Calculations on LaAcBr4F2 (P-6m2) with r2SCAN+rVV10 yield a highest Γ-point phonon frequency without LO–TO splitting of 325 1/cm, a Raman shift of the strongest line from 120 to 400 cm⁻¹ of 143 1/cm, a Raman efficiency of the most intense line between 120 and 400 cm⁻¹ of 216.8 10⁻⁹ per cm and steradian, a differential Raman cross-section per unit volume summed over all non-LO lines between 120 and 400 cm⁻¹ of 229.4 10⁻⁹ per cm and steradian and a peak area of the strongest Raman mode in the 120–400 cm⁻¹ region normalized to the area of the entire spectrum of 67 %.

Calculations on AlTaO4 (aluminum tantalate) (C2/m) with DFT (r2SCAN) yield a highest Γ-point phonon frequency without LO–TO splitting of 954 1/cm, a Raman shift of the strongest line from 120 to 400 cm⁻¹ of 283 1/cm, a Raman efficiency of the most intense line between 120 and 400 cm⁻¹ of 30.5 10⁻⁹ per cm and steradian, a differential Raman cross-section per unit volume summed over all non-LO lines between 120 and 400 cm⁻¹ of 106.8 10⁻⁹ per cm and steradian and a peak area of the strongest Raman mode in the 120–400 cm⁻¹ region normalized to the area of the entire spectrum of 6 %.

In the lab, Cs2NaScCl6 (Fm-3m) shows a highest zone-centre phonon of 294 cm⁻¹ (Raman spectroscopy). With r2SCAN+rVV10, we obtain for elpasolite cesium sodium scandium chloride a highest Γ-point phonon frequency without LO–TO splitting of 304 1/cm, a Raman shift of the strongest line from 120 to 400 cm⁻¹ of 147 1/cm, a Raman efficiency of the most intense line between 120 and 400 cm⁻¹ of 115.0 10⁻⁹ per cm and steradian, a differential Raman cross-section per unit volume summed over all non-LO lines between 120 and 400 cm⁻¹ of 171.5 10⁻⁹ per cm and steradian and a peak area of the strongest Raman mode in the 120–400 cm⁻¹ region normalized to the area of the entire spectrum of 61 %.

Calculations on Ba2 Hf1 O6 Ti1 (Amm2) with DFT (r2SCAN) yield a highest Γ-point phonon frequency without LO–TO splitting of 714 1/cm, a Raman shift of the strongest line from 120 to 400 cm⁻¹ of 350 1/cm, a Raman efficiency of the most intense line between 120 and 400 cm⁻¹ of 245.2 10⁻⁹ per cm and steradian, a differential Raman cross-section per unit volume summed over all non-LO lines between 120 and 400 cm⁻¹ of 608.2 10⁻⁹ per cm and steradian and a peak area of the strongest Raman mode in the 120–400 cm⁻¹ region normalized to the area of the entire spectrum of 18 %.

Calculations on cristobalite-like boron phosphate with DFT (r2SCAN) yield a highest Γ-point phonon frequency without LO–TO splitting of 1128 1/cm, a ν (strongest Raman line) of 483 1/cm, an absolute Raman efficiency of the dominant line at wavenumbers greater than 50 cm⁻¹ of 63.7 10⁻⁹ per cm and steradian, a Raman efficiency summed over all non-longitudinal modes above 50 cm⁻¹ of 107.4 10⁻⁹ per cm and steradian and an area fraction of the most intense Raman band among all bands above 50 cm⁻¹ (excluding longitudinal modes) of 59 %.

Calculations on Cs1 I4 Sc1 (I-4) with r2SCAN+rVV10 yield a highest Γ-point phonon frequency without LO–TO splitting of 270 1/cm, a Raman shift of the strongest line from 120 to 400 cm⁻¹ of 139 1/cm, a Raman efficiency of the most intense line between 120 and 400 cm⁻¹ of 432.4 10⁻⁹ per cm and steradian, a differential Raman cross-section per unit volume summed over all non-LO lines between 120 and 400 cm⁻¹ of 449.9 10⁻⁹ per cm and steradian and a peak area of the strongest Raman mode in the 120–400 cm⁻¹ region normalized to the area of the entire spectrum of 32 %.

Calculations on beta-MgCl2 (P-3m1) with r2SCAN+rVV10 yield a highest Γ-point phonon frequency without LO–TO splitting of 351 1/cm, a Raman shift of the strongest line from 120 to 400 cm⁻¹ of 247 1/cm, a Raman efficiency of the most intense line between 120 and 400 cm⁻¹ of 98.8 10⁻⁹ per cm and steradian, a differential Raman cross-section per unit volume summed over all non-LO lines between 120 and 400 cm⁻¹ of 105.9 10⁻⁹ per cm and steradian and a peak area of the strongest Raman mode in the 120–400 cm⁻¹ region normalized to the area of the entire spectrum of 93 %.

Calculations on Ta2NiH (C2/m) with DFT (r2SCAN) yield a highest Γ-point phonon frequency without LO–TO splitting of 1266 1/cm, a wavenumber of the softest optical phonon of 75 1/cm and a ν(H) for oscillation in unison with its own images of 1194 1/cm.

With DFT (r2SCAN), we obtain for Ca1 Cu1 Li7 (P4mm) a highest Γ-point phonon frequency without LO–TO splitting of 365 1/cm, a wavenumber of the softest optical phonon of 88 1/cm and a ν(Ca) for oscillation in unison with its own images of 124 1/cm.

Calculations on NiPdH2 (I41/amd) with DFT (r2SCAN) yield a highest Γ-point phonon frequency without LO–TO splitting of 794 1/cm and a wavenumber of the softest optical phonon of -338 1/cm.

Calculations on Au5 La1 (P6/mmm) with DFT (r2SCAN) yield a highest Γ-point phonon frequency without LO–TO splitting of 187 1/cm and a wavenumber of the softest optical phonon of -19 1/cm.

Calculations on Ca1 Co2 Si2 (I4/mmm) with DFT (r2SCAN) yield a highest Γ-point phonon frequency without LO–TO splitting of 403 1/cm, a wavenumber of the softest optical phonon of 217 1/cm and an rms vibrational wavenumber of 286 1/cm.

With r2SCAN+rVV10, we obtain for ScOCl (Pmmn) a highest Γ-point phonon frequency without LO–TO splitting of 594 1/cm, a Raman shift of the strongest line from 120 to 400 cm⁻¹ of 207 1/cm, a Raman efficiency of the most intense line between 120 and 400 cm⁻¹ of 149.9 10⁻⁹ per cm and steradian, a differential Raman cross-section per unit volume summed over all non-LO lines between 120 and 400 cm⁻¹ of 310.5 10⁻⁹ per cm and steradian and a peak area of the strongest Raman mode in the 120–400 cm⁻¹ region normalized to the area of the entire spectrum of 30 %.

Calculations on tetragonal CsPb2Cl5 with r2SCAN+rVV10 yield a highest Γ-point phonon frequency without LO–TO splitting of 220 1/cm, a ν (strongest Raman line) of 203 1/cm, an absolute Raman efficiency of the dominant line at wavenumbers greater than 50 cm⁻¹ of 287.3 10⁻⁹ per cm and steradian, a Raman efficiency summed over all non-longitudinal modes above 50 cm⁻¹ of 790.9 10⁻⁹ per cm and steradian and an area fraction of the most intense Raman band among all bands above 50 cm⁻¹ (excluding longitudinal modes) of 36 %.

Calculations on WO2Cl2·H2O (Pmn21) with DFT (r2SCAN) yield a highest Γ-point phonon frequency without LO–TO splitting of 3768 1/cm, a Raman shift of the strongest line from 700 to 1400 cm⁻¹ of 1008 1/cm, a Raman efficiency of the most intense line between 700 and 1400 cm⁻¹ of 149.4 10⁻⁹ per cm and steradian, a differential Raman cross-section per unit volume summed over all non-LO lines between 700 and 1400 cm⁻¹ of 159.6 10⁻⁹ per cm and steradian and a peak area of the strongest Raman mode in the 700–1400 cm⁻¹ region normalized to the area of the entire spectrum of 2 %.

With r2SCAN+rVV10, we obtain for LiSGaF (LiSrGaF6) (P-31c) a highest Γ-point phonon frequency without LO–TO splitting of 590 1/cm, a ratio of strongest-line to total infrared intensity (I_max/I_tot) of 20 %, an integrated molar absorption coefficient of the strongest IR line of 439 km/mol per formula unit and a summed intensity of all IR-active modes per unit volume of 18.73 km/mol per Å³.

Calculations on Ba2 H6 Na1 Tc1 (P-3m1) with DFT (r2SCAN) yield a highest Γ-point phonon frequency without LO–TO splitting of 1498 1/cm, a wavenumber of the most intense infrared absorption band of 1214 1/cm, a ratio of strongest-line to total infrared intensity (I_max/I_tot) of 60 %, an integrated molar absorption coefficient of the strongest IR line of 4372 km/mol per formula unit and a summed intensity of all IR-active modes per unit volume of 46.55 km/mol per Å³.

With DFT (r2SCAN), we obtain for Al1 Ba1 F6 Li1 (F-43m) a highest Γ-point phonon frequency without LO–TO splitting of 573 1/cm, a wavenumber of the most intense infrared absorption band of 278 1/cm, a ratio of strongest-line to total infrared intensity (I_max/I_tot) of 37 % and a summed intensity of all IR-active modes per unit volume of 22.84 km/mol per Å³.

Calculations on K2 P2 S6 (Immm) with r2SCAN+rVV10 yield a highest Γ-point phonon frequency without LO–TO splitting of 666 1/cm, a Raman shift of the strongest line from 120 to 400 cm⁻¹ of 181 1/cm, a Raman efficiency of the most intense line between 120 and 400 cm⁻¹ of 587.8 10⁻⁹ per cm and steradian, a differential Raman cross-section per unit volume summed over all non-LO lines between 120 and 400 cm⁻¹ of 1494.2 10⁻⁹ per cm and steradian and a peak area of the strongest Raman mode in the 120–400 cm⁻¹ region normalized to the area of the entire spectrum of 14 %.

With DFT (r2SCAN), we obtain for Li2PdSi2 (I41/amd) a highest Γ-point phonon frequency without LO–TO splitting of 502 1/cm, a wavenumber of the softest optical phonon of 109 1/cm and an rms vibrational wavenumber of 301 1/cm.

Calculations on Li2SrTl3 (P6/mmm) with DFT (r2SCAN) yield a highest Γ-point phonon frequency without LO–TO splitting of 361 1/cm and a wavenumber of the softest optical phonon of -21 1/cm.

With DFT (r2SCAN), we obtain for Nb1 O6 Rb2 Ta1 (R3m) a highest Γ-point phonon frequency without LO–TO splitting of 875 1/cm, a Raman shift of the strongest line from 120 to 400 cm⁻¹ of 259 1/cm, a Raman efficiency of the most intense line between 120 and 400 cm⁻¹ of 1885.9 10⁻⁹ per cm and steradian, a differential Raman cross-section per unit volume summed over all non-LO lines between 120 and 400 cm⁻¹ of 5485.5 10⁻⁹ per cm and steradian and a peak area of the strongest Raman mode in the 120–400 cm⁻¹ region normalized to the area of the entire spectrum of 26 %.

Calculations on Lu1 Ru3 Si2 (P6/mmm) with DFT (r2SCAN) yield a highest Γ-point phonon frequency without LO–TO splitting of 454 1/cm, a wavenumber of the softest optical phonon of 62 1/cm and a ν(Lu) for oscillation in unison with its own images of 70 1/cm.

Calculations on YNiIr3Zn (P-6m2) with DFT (r2SCAN) yield a highest Γ-point phonon frequency without LO–TO splitting of 301 1/cm, a wavenumber of the softest optical phonon of 35 1/cm and a ν(Y) for oscillation in unison with its own images of 96 1/cm.

Calculations on Ba2 F6 H1 Na1 (C2/m) with DFT (r2SCAN) yield a highest Γ-point phonon frequency without LO–TO splitting of 1426 1/cm.

With DFT (r2SCAN), we obtain for RbSbCl2F4 (C2/m) a highest Γ-point phonon frequency without LO–TO splitting of 605 1/cm, a Raman shift of the strongest line from 120 to 400 cm⁻¹ of 325 1/cm, a Raman efficiency of the most intense line between 120 and 400 cm⁻¹ of 59.3 10⁻⁹ per cm and steradian, a differential Raman cross-section per unit volume summed over all non-LO lines between 120 and 400 cm⁻¹ of 107.9 10⁻⁹ per cm and steradian and a peak area of the strongest Raman mode in the 120–400 cm⁻¹ region normalized to the area of the entire spectrum of 25 %.

Calculations on Mg2NiH4 (magnesium nickel hydride) (I-42m) with DFT (r2SCAN) yield a highest Γ-point phonon frequency without LO–TO splitting of 1746 1/cm, a wavenumber of the softest optical phonon of 158 1/cm and a ν(H) for oscillation in unison with its own images of 1195 1/cm.

Calculations on SrOs2P2 (I4/mmm) with DFT (r2SCAN) yield a highest Γ-point phonon frequency without LO–TO splitting of 407 1/cm, a wavenumber of the softest optical phonon of 85 1/cm and an rms vibrational wavenumber of 243 1/cm.

With DFT (r2SCAN), we obtain for CaVO3Cl (Pnma) a highest Γ-point phonon frequency without LO–TO splitting of 1049 1/cm, a Raman shift of the strongest line from 120 to 400 cm⁻¹ of 136 1/cm, a Raman efficiency of the most intense line between 120 and 400 cm⁻¹ of 791.7 10⁻⁹ per cm and steradian, a differential Raman cross-section per unit volume summed over all non-LO lines between 120 and 400 cm⁻¹ of 1326.9 10⁻⁹ per cm and steradian and a peak area of the strongest Raman mode in the 120–400 cm⁻¹ region normalized to the area of the entire spectrum of 39 %.

With DFT (r2SCAN), we obtain for Cu1 H4 Hf3 (P4/mmm) a highest Γ-point phonon frequency without LO–TO splitting of 1353 1/cm, a wavenumber of the softest optical phonon of 81 1/cm and a ν(H) for oscillation in unison with its own images of 1203 1/cm.

As measured, MgWO4 (P2/c) has a highest zone-centre phonon of 917 cm⁻¹ (Raman spectroscopy). Calculations on MgWO4 (magnesium tungstate) (P-1) with DFT (r2SCAN) yield a highest Γ-point phonon frequency without LO–TO splitting of 969 1/cm, a Raman shift of the strongest line from 120 to 400 cm⁻¹ of 291 1/cm, a Raman efficiency of the most intense line between 120 and 400 cm⁻¹ of 197.8 10⁻⁹ per cm and steradian, a differential Raman cross-section per unit volume summed over all non-LO lines between 120 and 400 cm⁻¹ of 567.6 10⁻⁹ per cm and steradian and a peak area of the strongest Raman mode in the 120–400 cm⁻¹ region normalized to the area of the entire spectrum of 8 %.

Calculations on LuRhF6 (R-3) with DFT (r2SCAN) yield a highest Γ-point phonon frequency without LO–TO splitting of 615 1/cm, a ν (strongest Raman line) of 615 1/cm, an absolute Raman efficiency of the dominant line at wavenumbers greater than 50 cm⁻¹ of 104.0 10⁻⁹ per cm and steradian, a Raman efficiency summed over all non-longitudinal modes above 50 cm⁻¹ of 216.5 10⁻⁹ per cm and steradian and an area fraction of the most intense Raman band among all bands above 50 cm⁻¹ (excluding longitudinal modes) of 48 %.